{"compound": "ordered Sc0.5In0.5N", "space_group": "Fd-3m", "method": "MACE-MPA-0+D3(BJ) (machine-learned potential)", "B0 [GPa]": 186}
{"compound": "NbN", "space_group": "Fm-3m", "system": "fixed ZrN cell", "method": "AM05", "B0 [GPa]": 189, "experimental value": "NbN (Fm-3m): bulk modulus 319 GPa (on a polycrystal)"}
{"compound": "TiTaW2Mo4", "space_group": "P4/mmm", "method": "LDA", "B0 [GPa]": 278}
{"compound": "ordered InGa0.5Al0.5S3", "space_group": "P-6m2", "method": "PBE+D3(BJ)-ATM", "B0 [GPa]": 81}
{"compound": "Hf3Ti3CN5", "space_group": "P2/m", "method": "PET-MAD-S 1.6 (machine-learned potential)", "B0 [GPa]": 237}
{"compound": "Cu", "space_group": "Fm-3m", "method": "GGA-PBE", "remark": "doubtful", "B0 [GPa]": 143, "experimental value": "bulk modulus 131 GPa"}
{"compound": "MgY2GeS6", "space_group": "P-6m2", "method": "PET-MAD-S 1.6 (machine-learned potential)", "B0 [GPa]": 63}
{"compound": "Ga3PAsSb", "space_group": "Imm2", "method": "GGA-PBE", "B0 [GPa]": 58}
{"compound": "TiO2(B)", "method": "GGA-PBEsol", "B0 [GPa]": 195, "experimental value": "TiO2 (tetragonal): bulk modulus 206 GPa (polycrystal, 293 K, isotropic average from single-crystal data)"}
{"compound": "Ge4SeS3", "space_group": "Pm-3m", "method": "GGA-PBEsol", "B0 [GPa]": 71}
{"compound": "2H-AlP", "method": "r2SCAN+D3(BJ)", "B0 [GPa]": 93, "experimental value": "AlP (F-43m): bulk modulus 95 GPa"}
{"compound": "TiMoSi2", "space_group": "Pmc21", "method": "PET-MAD-S 1.6 (machine-learned potential)", "B0 [GPa]": 181}
{"compound": "Ta6AlGeC4", "space_group": "P-6m2", "method": "PET-OMAD-S (machine-learned potential)", "B0 [GPa]": 215}
{"compound": "ordered CuAl0.5Ga0.5O2", "space_group": "P-3m1", "method": "GGA-PBE", "B0 [GPa]": 159}
{"compound": "ordered Ta0.5Nb0.5AsO5", "space_group": "Pm", "method": "PET-OMat-S+D3(BJ) (machine-learned potential)", "B0 [GPa]": 117}
{"compound": "Ta7W", "space_group": "Im-3m", "method": "EAM (force field)", "B0 [GPa]": 204}
{"compound": "HfVO4", "space_group": "P2_1/c", "method": "PET-OMat-S (machine-learned potential)", "B0 [GPa]": 211}
{"compound": "In6AsSb5", "space_group": "P3m1", "method": "SevenNet-0 (machine-learned potential)", "B0 [GPa]": 38}
{"compound": "HfTaC2", "space_group": "P4/mmm", "method": "GGA-PBE", "B0 [GPa]": 279}
{"compound": "ZnGeN2", "space_group": "P3m1", "system": "fixed ZnSiN2 cell", "method": "CHGNet 0.3.0 (machine-learned potential)", "B0 [GPa]": 232}
{"compound": "SrHgPCl", "space_group": "Pmm2", "method": "MACE-MPA-0 (machine-learned potential)", "B0 [GPa]": 22}
{"compound": "CuAu-ordered Ga0.5In0.5P", "method": "PET-OMAD-S (machine-learned potential)", "B0 [GPa]": 71}
{"compound": "CaMg2N2", "space_group": "P-3m1", "method": "PET-OMat-S (machine-learned potential)", "B0 [GPa]": 100}
{"compound": "Ge3Hf3N8", "space_group": "P-6", "method": "PET-OMat-S (machine-learned potential)", "B0 [GPa]": 141}
{"compound": "Ti2NiAl5", "space_group": "P2", "method": "EAM (force field)", "B0 [GPa]": 69}
{"compound": "In3ScN4", "space_group": "P3m1", "system": "on the lattice of In3AlN4", "method": "r²SCAN", "B0 [GPa]": 190}
{"compound": "InGaNAs", "space_group": "R3m", "method": "PET-OMat-S (machine-learned potential)", "B0 [GPa]": 80}
{"compound": "NbTiGe2", "space_group": "Cmmm", "method": "PET-OMAD-S (machine-learned potential)", "B0 [GPa]": 136}
{"compound": "hcp Pb", "method": "PET-MAD-S 1.6 (machine-learned potential)", "B0 [GPa]": 42, "experimental value": "bulk modulus 46.63 GPa (hcp, high-pressure phase, extrapolated to zero pressure, diamond anvil XRD)"}
{"compound": "wurtzite GaP", "method": "GGA-PBE", "B0 [GPa]": 77, "experimental value": "GaP (zincblende, F-43m): bulk modulus 88 GPa"}
{"compound": "ZrC", "space_group": "F-43m", "system": "fixed SnC cell", "method": "PET-OMAD-S (machine-learned potential)", "B0 [GPa]": 153, "experimental value": "unstrained ZrC (Fm-3m): bulk modulus 220 GPa (single crystal, 298 K)"}
{"compound": "Y2Lu5GaN8", "space_group": "P4/mmm", "method": "GGA-PBEsol", "B0 [GPa]": 179}